Simulation summary

Crystal	Space group	System	expt.	Theory	Remark	Result
Al₃Mn(110) surface	Pm3̄m	-	-	r²SCAN	-	work function 4.2 eV
Sc5Au3	P63/mcm	-	-	r²SCAN+rVV10, with independent particles	-	optical constant k of the film at 365 nm 2.29; film refractive index at 365 nm 2.03
ZnPdSc	Cmcm	-	-	r²SCAN, quasi-harmonic to first order	-	r²SCAN orientation-averaged coefficient of linear thermal expansion at 300 K 11.9 ppm/K; linear thermal expansivity α averaged from 300 K to 1000 K using the r2SCAN meta-GGA 12.4 ppm/K; average Grüneisen parameter at 300 K (r2SCAN) 1.69; thermal pressure coefficient αK_T at 300 K calculated with r²SCAN 3.97 MPa/K
CaV₂O₆ (calcium metavanadate)	C2/m	-	-	r²SCAN+U	-	ρ 3.10 g/cm3; decomposition energy ΔE_d (compound minus competing phases) -11 meV atom⁻¹
ZnLuKTe₃	Cmcm	-	-	r²SCAN+rVV10	-	largest principal value of the r2SCAN BTE lattice thermal conductivity tensor at 300 K 2.36 W/m-K
FeGe3	P-1	-	-	r²SCAN	-	volume 16 Å3/atom
DyO₂H₂Br	P2₁/m	-	-	HSE06, on the structure from r²SCANh	-	high-frequency dielectric constant (HSE06) 3.49
AlFe₃Sc₂(112̄0) surface	R3̄m	-	-	r²SCAN	-	γ_surf 1.9 J/m2
Zr4AgIn3	I4/mmm	(001) surface	-	r²SCAN	-	γ_surf 1.7 J/m2
HfTlTe₂	R3̄m	-	-	r²SCAN	-	volume 32 Å3/atom
NiFeAs₄	P2/m	-	-	r²SCAN	-	ΔH_f -0.2 eV atom⁻¹
Pr2MgNi2	P4/mbm	-	-	r²SCAN	-	ΔH_f -0.2 eV atom⁻¹
MnP-type iron arsenide	Pnma	-	band gap = 0 eV (metallic, no gap)	r²SCAN	-	calculated E_g 0.0 eV
Ti₃ZnN₂	P6₃/mmc	-	-	r²SCAN	-	magnetization M 0.0 μB/atom
Pb₂SnO₄ (lead-tin yellow type I)	P4₂/mbc	-	-	r²SCAN	-	ρ 8.06 g/cm3; decomposition energy ΔE_d (compound minus competing phases) -24 meV atom⁻¹; E_coh 4.43 eV atom⁻¹
ordered CdTe₀.₂₅Se₀.₇₅	P4̄3m	-	-	strained cells' levels (r²SCAN, without spin-orbit coupling)	-	electron deformation potential 3.9 eV
Cu₃Pt₂	R3̄m	-	-	r²SCAN	-	width of the energy window where the principal components of Re ε differ in sign 0.00 eV; chroma in the L*a*b* color space 8; lightness index L* 86; colour coordinate a* 1; b* value 8; smallest eigenvalue of the plasma frequency tensor 5.32 eV
Y2Ni5Zn12	R-3m	-	-	r²SCAN, with independent particles	-	optical constant k of the film at 365 nm 2.65; film refractive index at 365 nm 2.09
ZnIn2SnP4	I-42m	-	-	PBEsol, with HSE06's band energies	-	acoustic scattering fraction of the p-type resistivity ρ_ac/ρ (nearest 5%) 15 %; τ_m (holes) 76 fs; mobility of holes in the c direction for tetragonal, trigonal or hexagonal symmetry 230 cm²/(V s); hole mobility along the highest-mobility axis (full matrix elements) 260 cm²/(V s); magnitude of the thermoelectric power α for hole doping of 10¹⁸ cm⁻³ within that model 430 μV K⁻¹; hole density-of-states effective mass (HSE06 bands) 0.64 m_0
Co₆LiGe₆	P6/mmm	-	-	r²SCAN+DMFT at 600 K with a fixed double counting	-	relative resistivity variation (assumed scattering rate 1/τ → 0.1/τ) 82 %
TaSb₂ (tantalum diantimonide)	C2/m	-	-	r²SCAN	-	ΔH_f -0.2 eV atom⁻¹
Ba3CrSe5	P63/mcm	-	-	r²SCAN+U	-	ΔH_f -1.7 eV atom⁻¹
TiTc	Pm-3m	(211) surface	-	r²SCAN	-	γ_surf 2.8 J/m2
ErHSe	P6̄m2	-	-	r²SCAN+rVV10	4f moments left out	magnetization M 0.0 μB/atom
Zn5Se4S	R3m	-	ZnS0.2Se0.8 (P63mc): band gap = 2.84 eV (nanostructure, UV-vis absorption edge)	HSE06	-	calculated E_g 2.5 eV
PtNbSi	Pnma	-	-	r²SCAN	-	compression modulus 231 GPa
IrDyGe	Pnma	-	-	linear response in PBEsol	-	EPC constant λ 0.37
Cu₃BiSe₄	Cm	temperature: 300	-	Boltzmann equation in r²SCAN	without scattering by electrons; metallic, and in good metals electrons carry most of the heat; the lattice part leaves out scattering by electrons, so may be too high	orientationally averaged κ_lat at 300 K from r2SCAN 1.22 W/m-K; lowest directional κ_L at 300 K (r2SCAN, phonon BTE) 0.74 W/m-K; lattice thermal conductivity anisotropy ratio κ_max/κ_min at 300 K (BTE, r2SCAN) 1.99
SnSc₃O	P4/mbm	-	-	r²SCAN	-	ΔH_f -1.6 eV atom⁻¹
ordered Sn₀.₇₅Si₀.₂₅O₂	P3₂21	-	-	r²SCAN, harmonic	-	minimum optical phonon frequency at q = 0 (r2SCAN, imaginary given as negative) 18 cm^-1; largest vibrational wavenumber at the Brillouin-zone centre (r2SCAN, LO shift omitted) 996 cm^-1; lowest phonon frequency at cell-doubling wave vectors from r2SCAN (negative values denote imaginary modes) -11 cm^-1; r²SCAN minimum phonon frequency (negative if imaginary, otherwise set to 0) -11 cm^-1; phonon cutoff frequency from r2SCAN 1024 cm^-1
fluorcaphite (SrCa₄P₃O₁₂F)	-	-	-	r²SCAN	-	ρ 3.43 g/cm3; decomposition energy ΔE_d (compound minus competing phases) 4 meV atom⁻¹; E_coh 5.89 eV atom⁻¹
MgRb₆Cl₈	Fm3̄m	-	-	r²SCAN	-	magnetization M 0.0 μB/atom